Simulation summary

monoclinic RbTaO3 (space group No. 12), (001) surface
functional: r²SCAN
surface energy γ: 0.38 J/m2

Sc2Zr3N4 (space group C2/m)
functional: r²SCAN
shear modulus μ: 131 GPa
Young's modulus E: 322 GPa

BiSc3Te2 (space group No. 12)
functional: r2SCAN+rVV10
volume per atom: 25.7 A^3/atom

Mn2Ag3 (space group No. 83)
functional: r²SCAN
density ρ: 8.60 g/cc
E_compound − E_competing phases: 81 meV/atom
cohesive energy per atom: 2.95 eV atom⁻¹
N(E_F): 0.37 per eV per atom

Mg4TiN4 (space group No. 63)
functional: r2SCANh
theoretical electronic band gap: 3.22 eV

rutile SnO2 (space group No. 136), (110) surface
functional: band alignment (HSE06, as a correction to r2SCAN+rVV10)
height of the HSE06 conduction band edge above the water reduction level at pH 7: -2.08 eV
E(O₂/H₂O) − E_V (HSE06, pH 7): 3.98 eV
limiting overpotential available for splitting neutral water on the most stable crystal face at the HSE06 level: -2.08 eV

MgGa2Se4 (space group No. 166)
functional: HSE
theoretical smallest direct gap: 1.15 eV
theoretical fundamental gap including spin–orbit effects: 1.00 eV
experimental value: band gap 2.2 eV (290 K, optical absorption)

ScMn4Al8 (space group No. 139)
functional: r²SCAN
current spin polarization (I_maj − I_min)/(I_maj + I_min): 0.00 %
lowest Drude plasma frequency in any crystal direction: 2.29 eV
largest principal value of the plasma frequency tensor: 3.27 eV
resistivity–mean free path product: 27.6 10⁻¹⁶ Ω m²
ρλ along the best axis: 17.9 10⁻¹⁶ Ω m²
ρ_0λ along the worst transport axis: 37.8 10⁻¹⁶ Ω m²

Ti6Ni16Si7 G-phase
functional: r²SCAN
mean formation energy of a set of vacancies: 1.77 eV

V3Si2O8 (space group No. 64), (120) surface
functional: r²SCAN
remark: may be polar
surface energy γ: 1.58 J/m2

La2NiOsO6 (space group No. 148)
functional: a learned potential, on slabs that it relaxed and DFT didn't
weighted surface energy ⟨γ⟩ from the Wulff construction (slabs optimised with an ML potential, not with DFT): 1.512 J/m2
area fraction of the dominant facet family in the Wulff shape (MLIP-relaxed slabs, no DFT relaxation): 28 %
Wulff shape flatness (MLIP-relaxed slabs, no DFT relaxation): 1.06
elongation of the equilibrium crystal shape from slabs relaxed with a machine-learned potential rather than DFT: 1
Wulff particle sphericity Ψ (surface slabs relaxed by a machine-learning force field, not DFT): 0.96

Fe2NiB (space group No. 62), (121) surface
functional: r²SCAN
work function Φ: 4.55 eV

CaAgZn (space group No. 12), (001) surface
functional: r²SCAN
surface energy γ: 0.67 J/m2

Nb3C (space group Pmmn), interstitial O
functional: r²SCAN
O–host binding energy for a single guest atom: 3.30 eV
ΔV_rel(O_i): 6.1 Å^3
change in total cell magnetisation on addition of one oxygen atom: 0.00 μ_B

γ-Ca2GeO4, ion: Cu, by: interstitial, directions: 1
functional: HSE06 (on a learned potential's structures, which DFT didn't relax again where its forces were small, with any size correction from that potential's own relaxations, and in HSE06's lattice)
HSE06 migration barrier of interstitial Cu along the lowest-energy path: 0.307 eV

Zr7TiO16 (space group No. 1)
functional: HSE
theoretical electronic band gap: 4.82 eV

Cs2PbTe3 (space group No. 62), (001) surface
functional: r2SCAN+rVV10
surface energy γ: 0.18 J/m2

SrSe2S (space group No. 113)
functional: HSE
theoretical electronic band gap: 1.99 eV

HfTi3N4 (space group No. 65)
functional: LDA
shear modulus μ: 201 GPa
Young's modulus E: 495 GPa

NbMnB3 (space group No. 63), (010) surface
functional: r²SCAN
remark: on (010), next to Mn
r2SCAN dissociative adsorption energy of H2O (adjacent fragments): -0.31 eV

Pd5Te7 (space group No. 12)
functional: r²SCAN
net magnetic moment μ: 0.00 μ_B/atom

MgCrVO4 (space group No. 74)
functional: r2SCAN+U
volume per atom: 10.5 A^3/atom

TlBrF (space group P4/mbm), (001) surface
functional: r2SCAN+rVV10
remark: may be polar
surface energy γ: 0.61 J/m2

RbNi2In9 (space group No. 191)
functional: r2SCAN+rVV10
shear modulus μ: 27 GPa
Young's modulus E: 70 GPa